First-principles data

Rb2SnHg2Te4 in C2/m by DFT-HSE06 -> volume per atom 36.9 Å3/atom
W2Mo2Si5Ge3 in I4mm by DFT-HSE06 -> volume per atom 13.9 Å3/atom
delafossite CuGaO2 in R-3m by r²SCAN+D3(BJ)-ATM -> volume per atom 10.8 Å3/atom; vs experiment: volume = 11.32 Å³/atom (diffraction)
rhombohedral Ti2Fe3P2 in R3m by PET-OMat-S (machine-learned potential) -> volume per atom 12.1 Å3/atom
MgTe in Fm-3m by MS-PBEl -> volume per atom 26.6 Å3/atom; vs experiment: MgTe (P63mc): volume = 33.00 Å³/atom (diffraction)
monoclinic TiAg2In in P2/m by PET-OMat-S (machine-learned potential) -> volume per atom 18.8 Å3/atom
AlInO2 in I4mm, -2% uniaxial strain along [110] by r²SCAN+D4 -> volume per atom 14.7 Å3/atom
monoclinic Cu2HgSnSeS2Te in Cm by DFT-PBEsol -> volume per atom 23.6 Å3/atom
orthorhombic MnPd2PtO6 in Cmmm by DFT-HSE06 -> volume per atom 11.1 Å3/atom
orthorhombic ordered BaZn2AlSi0.5Ge0.5 in Amm2, -2.25% uniaxial strain along [001] by vdW-DF3-opt2 -> volume per atom 21.3 Å3/atom
trigonal MgTlO6I in P312, at 4 GPa by r²SCAN+rVV10 -> volume per atom 11.7 Å3/atom
tetragonal GaAl2N3 in I-4m2 by DFT (LDA) -> volume per atom 10.5 Å3/atom
cubic CuCoP in F-43m by SCAN+rVV10 -> volume per atom 11.9 Å3/atom
tetragonal ordered Mg0.5Cd0.5PtIn in P-4m2, +1% biaxial strain in the (001) plane by PET-OMAD-S (machine-learned potential) -> volume per atom 21.3 Å3/atom
Au2CaSiS4 in Pmn21 by DFT-r2SCAN -> volume per atom 23.5 Å3/atom
cubic NaSr2O6I in Fm-3m by DFT-HSE06 -> volume per atom 13.4 Å3/atom
monoclinic ordered Mg0.5Zn0.5PbBr4 in C2/m by HSE06+D3(BJ) -> volume per atom 29.4 Å3/atom
monoclinic AgCuGa in Cc by PET-OMat-S (machine-learned potential) -> volume per atom 15.2 Å3/atom
orthorhombic BiSbS3 in Pmn21 by SevenNet-0+D3(BJ) (machine-learned potential) -> volume per atom 23.3 Å3/atom
rhombohedral AuCrS2 in R-3m, +2% biaxial strain in the (10-10) plane by DFT-HSE06 -> volume per atom 19.9 Å3/atom; vs experiment: unstrained AuCrS2 (R3m): volume = 18.78 Å³/atom (diffraction)
rhombohedral Zr2Pt3In2 in R-3m by DFT-HSE06 -> volume per atom 20.0 Å3/atom
hexagonal Mg3Pt2CuGa3 in P-62m by DFT-HSE06 -> volume per atom 16.5 Å3/atom
tetragonal CoAuP in P4/nmm by DFT (LDA) -> volume per atom 13.2 Å3/atom
monoclinic InAl4BiSb4 in Cm by PBEsol+D3(BJ) -> volume per atom 30.2 Å3/atom